First-principles data

anti-ThCr2Si2-type Er₂BiO₂ (space group I4/mmm) by DFT-PBEsol => ρ 9.621 g/cm^3, mean nearest-neighbour distance 2.467 Å, unit-cell edge length a 3.783 Å, mean bond length between the Er site and its 4 nearest neighbours 2.191 Å; vs experiment: a = 3.845 Å (powder)